CaNa₂Se₂ (P3̄m1), on the lattice of CaAg2Se2 / HSE06+BSE / BSE refractive index at 589 nm: 2.461
NbRuFeIn (F4̄3m), -1.5% biaxial strain in the (001) plane / BEEF-vdW / D(E) averaged from about 0.2 eV below to about 0.2 eV above EF: 0.248 states/eV per atom / average band velocity magnitude at EF: 1.932 10⁵ m/s / E(ε) − E(0): 7.430 meV atom⁻¹ / avg. in-plane stress (+ = tension): -4.842 GPa
Li₃TaSSe₃ (R3m) / DFT (r2SCAN) / ΔHf: -1.23 eV per atom
Mg₄La₄Zn₃CdIn₄ (P4̄3m) / optB86b-vdW (remark: doubtful: it includes the strain energy of another functional's geometry) / ΔHf: -0.36 eV per atom
tetragonal perovskite barium metatitanate / PET-OMat-S (machine-learned potential) / volume: 13.5 A^3/atom [measured: volume = 12.86 Å³/atom (diffraction)]
TiNi₃SiGe (P6̄m2) / PET-MAD-S 1.6 (machine-learned potential) / volume: 12.4 A^3/atom
VMo2Se4Te2 (P3m1) / r2SCAN+rVV10 / volume: 23.0 A^3/atom
Cu₂AsCl (P3m1) / SevenNet-l3i5 (machine-learned potential) (remark: doubtful: it relaxed to a cell whose proportions differ from the given one's by over 8%) / volume: 18.0 A^3/atom
CaMgSb (I4/mmm) / DFT (r2SCAN) / volume: 26.8 A^3/atom
NiAs-type scandium monotelluride, +2.25% shear strain between [1-100] and [11-20] / DFT-PBEsol (remark: doubtful) / average band velocity magnitude at EF: 3.138 10⁵ m/s
Sc₂VAsO₈ (Amm2) / DFT (r2SCAN) / volume: 13.0 A^3/atom
rhombohedral calcium monouranate / DFT (r2SCAN) / ΔHf: -3.55 eV per atom [measured: formation enthalpy = -478.4 kcal/mol (298 K)]
TiVFeCo (F4̄3m), +1.6% biaxial strain in the (001) plane / MACE-MPA-0 (machine-learned potential) / volume: 12.6 A^3/atom
Mo₈Cr (I4/mmm) / DFT (LDA) / D(E) averaged from about 0.2 eV below to about 0.2 eV above EF: 0.654 states/eV per atom
C8H7SbO2 (P21) / rVV10 / CBM effective mass: 2.11 m₀
Heusler MnCo₂Si (Fm3̄m), -2.4% biaxial strain in the (001) plane / TM / volume: 10.6 A^3/atom [measured: unstrained MnCo2Si (Fm-3m): volume = 11.09 Å³/atom (diffraction)]
MnPd₅Si (P4/mmm) / DFT-PBEsol / B0: 182 GPa
ScAg₃As₂O₈ (C2/m) / hybrid DFT (HSE06) / theoretical Eg (direct): 2.883 eV
C₂H₆S₂ (P2₁2₁2₁), +1.5% shear strain between [100] and [010] / HSE06+D3(BJ) (remark: doubtful: the cell isn't fully relaxed) / theoretical E_gap: 5.35 eV
InGa₂NSb₂ (Cm) / DFT (r2SCAN) / theoretical E_gap: 0.00 eV
Pu₃Si₂ (P4/mbm) / DFT (r2SCAN) / D(E) averaged from about 0.2 eV below to about 0.2 eV above EF: 1.238 states/eV per atom / spin polarisation near the Fermi level: 78.43 % / largest atomic spin magnetic moment: 5.493 Bohr magnetons
C₂H₂N₂S (Pnma) / HSE06+BSE / ground-state direct-exciton binding energy: 2.338 eV / lowest dipole-allowed exciton energy: 2.321 eV
Zr₂CoNiBi₂ (P4̄m2) / DFT (r2SCAN) / c33: 231.8 GPa / c44: 50.98 GPa / polycrystalline Poisson's ratio ν (Hill average): 0.286 / vL (polycrystal): 4.540 km/s / shear sound speed (polycrystalline): 2.486 km/s / θD^el: 304.2 K
TiAu₆Sn (C2/m) / DFT-PBEsol / D(E) averaged from about 0.2 eV below to about 0.2 eV above EF: 0.486 states/eV per atom
In₆GaP₂Sb₅ (R3m), at 1.5 GPa / DFT (r2SCAN) / cell parameter a: 4.424 angstrom / unit-cell parameter c: 76.16 angstrom / crystallographic density Dx: 5.516 g/cm³ / ⟨dNN⟩: 2.662 angstrom / shortest Sb–X distance (X in the first shell): 2.757 angstrom / largest Sb–ligand distance in the first coordination shell: 2.814 angstrom
Eu₂Pd₂Ag (C2/c) / MACE-MPA-0 (machine-learned potential) / B0: 53 GPa
MoC (molybdenum monocarbide) (P6₃/mmc), on the lattice of MoN / PET-OMat-S (machine-learned potential) / B0: 397 GPa
CO₂ (carbon dioxide) (P4₂/mnm), at 1.5 GPa / r2SCAN+D3(BJ) / CBM effective mass: 0.74 m₀
NaSrSbCl₆ (P312), on the lattice of NaCaSbCl6 / hybrid DFT (HSE06) / theoretical Eg (direct): 4.311 eV / reciprocal of the direction-averaged inverse hole effective mass: 1.359 m₀
YScInN₃ (Imm2), +0.75% uniaxial strain along [001] / MS2 (remark: doubtful) / reciprocal of the direction-averaged inverse hole effective mass: 0.621 m₀
MgAl2O4 spinel (Fd-3m), +0.75% uniaxial strain along [111] / DFT (r2SCAN) / reflectance R at λ = 589 nm: 6.548 % / optical constant n at 589 nm: 1.688 / Im(ñ) at 589 nm: 0.000 / optical constant n at 193 nm: 1.971 / Im(ñ) at 193 nm: 0.138 [measured: unstrained MgAl2O4 (spinel, Fd-3m): refractive index = 1.719 (at 589 nm, natural mineral)]
IrSbSe (P2₁/c) / DFT (r2SCAN) / average Se-site bond length (4 nearest neighbors): 2.584 angstrom